First-principles data

We ran MACE-MPA-0 (machine-learned potential) on tetragonal KLaCr2O6 in P4/mmm, tetragonal and found that its compression modulus is 138 GPa. When AuCu3-type YIn3 in Pm-3m is calculated with PBEsol, the compression modulus is 64 GPa. When monoclinic ordered Ta0.5Nb0.5C in C2/m, monoclinic (C2/m atomic arrangement) is calculated with PET-MAD-S 1.6 (machine-learned potential), the compression modulus is 236 GPa. Experimentally, W (Im-3m) has a bulk modulus of 311 GPa (293 K). When cubic tungsten in Im-3m, cubic is calculated with PBE, the compression modulus is 306 GPa. We ran CHGNet 0.3.0 (machine-learned potential) on cubic Cs2NaFeF6 in Fm-3m, cubic and found that its compression modulus is 34 GPa. When SrZrPd2As2 in R3m is calculated with PET-OMat-S (machine-learned potential), the compression modulus is 72 GPa. In the lab, NbP (I41md) shows a bulk modulus of 207 GPa (synchrotron XRD in a diamond anvil cell). When NbP in I41md is calculated with PBE, the compression modulus is 188 GPa. We ran PBEsol on hexagonal In2AgCu in P-6m2, hexagonal and found that its compression modulus is 80 GPa.